First-principles data

With PET-OMat-S (machine-learned potential), we obtain for orthorhombic ordered Zn₀.₅Cd₀.₅S [No. 26] a volume of 23.0 Å³/atom.

With DFT-LDA, we obtain for V2AlC MAX phase [P63/mmc] (-2% uniaxial strain along [11-20]) a volume of 11.3 Å³/atom.

With AM05, we obtain for rhombohedral Ca₂Pt₃Au [No. 166] a volume of 18.8 Å³/atom.

With HSEsol, we obtain for tetragonal TaVCrRu [No. 99] a volume of 13.5 Å³/atom.

Calculations on tetragonal PbCl₄ (plumbic chloride) [No. 121] (at 4.5 gigapascals) with HSE06+D3 yield a volume of 25.2 Å³/atom. Measurements on PbCl4 (C2/c) at ambient pressure find a volume of 30.40 Å³/atom (150 K, diffraction).

Calculations on rhombohedral ordered Mg₀.₂Hg₀.₈Te [No. 160] with DFT (PBEsol) yield a volume of 34.3 Å³/atom.

Calculations on orthorhombic Y₂ZnIn [No. 38] with HSE06 hybrid DFT yield a volume of 25.9 Å³/atom.

Calculations on orthorhombic AgBC₄P₂N₂ [No. 35] with DFT (PBEsol) yield a volume of 21.9 Å³/atom.

Calculations on triclinic SeTe₂ [No. 1] with DFT-LDA yield a volume of 28.5 Å³/atom.

Calculations on rhombohedral In₃B₄P₄As₃ [No. 160] with PET-MAD-S 1.6 (machine-learned potential) yield a volume of 17.6 Å³/atom.

With DFT (PBEsol), we obtain for tetragonal CaY₄ [No. 87] a volume of 32.0 Å³/atom.

Calculations on MoSn2S6 [R-3] with rVV10 yield a volume of 22.4 Å³/atom.

Calculations on orthorhombic La₂PdZn [No. 38] with r2SCAN meta-GGA yield a volume of 26.7 Å³/atom.

With r2SCAN meta-GGA, we obtain for monoclinic AuCuZn₄ [No. 12] a volume of 14.0 Å³/atom.

Calculations on tetragonal CaRu₂GeAs [No. 107] (under biaxial strain of +0.5% in the (100) plane) with r2SCAN meta-GGA yield a volume of 18.1 Å³/atom.

Calculations on tetragonal YRhGe₃ [No. 107] with OFR2 yield a volume of 18.6 Å³/atom.

With DFT (PBEsol), we obtain for Au2AgPd3In2 [C222] a volume of 16.6 Å³/atom.

With r2SCAN+D3(BJ), we obtain for MoSSe [Cm] (+2.25% biaxial strain in the (100) plane) a volume of 19.8 Å³/atom.

With DFT-LDA, we obtain for tetragonal ScIrPdIn [No. 119] a volume of 16.2 Å³/atom.

With HSE06+D3(BJ), we obtain for rhombohedral TiSnPtS₆ [No. 146] (at 8 gigapascals) a volume of 17.2 Å³/atom.

Calculations on orthorhombic Hf₂WN₃ [No. 71] with HSE03+SOC yield a volume of 11.0 Å³/atom.

Calculations on rhombohedral ScNaS₂ [No. 166] with optB86b-vdW yield a volume of 24.6 Å³/atom.

Calculations on cubic Hg₃Te₂I₂ [No. 199] with r2SCAN meta-GGA yield a volume of 37.2 Å³/atom. When Hg3Te2I2 (C2/c) is measured, the volume is 34.77 Å³/atom (diffraction).

With SevenNet-l3i5 (machine-learned potential), we obtain for hexagonal BaPtGa [No. 194] a volume of 27.7 Å³/atom.

With HSE06 hybrid DFT, we obtain for cubic LiAgZn₂ [No. 225] a volume of 15.2 Å³/atom.

With DFT (PBEsol), we obtain for In2Ga3As4Sb [Cm] a volume of 25.9 Å³/atom.

With WC, we obtain for trigonal Si₅C [No. 156] a volume of 16.6 Å³/atom.

With rVV10, we obtain for orthorhombic BFCl₂ [No. 63] (at 1.5 gigapascals) a volume of 19.0 Å³/atom.

With r2SCAN+D3(BJ)-ATM, we obtain for hexagonal MgTi₅ [No. 187] (at 5 gigapascals) a volume of 17.0 Å³/atom.

Calculations on AgCuHgSnTe4 [I-4] with optPBE-vdW yield a volume of 33.6 Å³/atom.

With optB88-vdW, we obtain for trigonal Sn₄TiS₄Se₆ [No. 156] a volume of 24.7 Å³/atom.

With HSEsol, we obtain for trigonal Ta₂WSiC₄ [No. 156] (under biaxial strain of -1.6% in the (0001) plane) a volume of 12.3 Å³/atom.